Computed values

LiSi₁₁BO₂₄ (C2) by DFT (r2SCAN) → volume 12.1 Å³/atom
GeO2, doped with 10^18 cm⁻³ Ga, grown at 1300 °C with anion share 1 and 10^0 bar of hydrogen, annealed at 1300 °C by our DFT code (r²SCAN) (remark: hydrogen from H2 or its compound with the anion, whichever gives it the lower chemical potential; an upper limit) → log10 of the compensating charge per cm³ 12
FeEuF₆ (R3̄) by DFT (r2SCAN) → magnetic moment 1.38 μB/atom
Zn₃Ni₄Co₂ (P2/m) by DFT (r2SCAN) → volume 11.4 Å³/atom
ZnK₂Si₂O₆ (C222₁), ion: Mn2+ by a hybrid's calculation of manganese's light (HSE06 ΔSCF on r²SCAN+U's structure, scaled to measurement) → energy of Mn²⁺'s emission 2.24 eV
GdPdZn (P-62m) by DFT (r2SCAN) → largest atomic moment 7.11 μB, magnetisation 0.00 T, size of the spin polarisation at Fermi level 0.0 %, lead of parallel spins over the best other order -5 meV per magnetic atom
HF with O=C(O)C(F)Cl at 230 °C and 5000 Pa by B3LYP-D3(BJ) saddle energies with OrbMol vibrations in Eyring rates (remark: the pressure is the additive's, beside 1,000 Pa of HF) → helper's share of the nitride's rate 0.95, log10 of the selectivity for nitride 4.37
Sn₂Rh(211) surface (I4/mcm) by DFT (r2SCAN) → work function 4.42 eV
NbMgF₆ (P4/m) by DFT (r2SCAN) (remark: the magnetic order is undecided) → magnetic moment 0.12 μB/atom
L12 Rh₃Nb(111) surface by r²SCAN+rVV10 → work function 5.06 eV
SnSe doped to 10^17.7 cm⁻³ with sodium and grown at 360 °C with the anion chemical potential a fraction 1 of the way from the anion-poor to the anion-rich limit by VASP (PBEsol) (remark: an upper limit) → log10 of the compensating charge per cm³ 12
TiTeSe4 (C2/m) by optB86b-vdW → magnetic moment 0.00 μB/atom
Si: silicon with 1 C and 1 P added, and 3 Si removed, in charge state +1, structure b857c0 by DFT (r2SCAN) → energy from the start -0.79 eV
ReMoW₂C₄ (Pmm2) by DFT (r2SCAN) → magnetic moment 0.00 μB/atom
half-Heusler IrZrSb by evGW0 from PBE → least direct gap by evGW0 2.17 eV [lab value: smallest direct gap = 1.9 eV (powder, diffuse reflectance)]
Ru₄ScB₄ (I4₁/acd), compare: mixture by DFT (PBEsol) → band gap in PBEsol 0.00 eV [lab value: band gap = 0 eV (B4LuRu4 type, a metal, no gap)]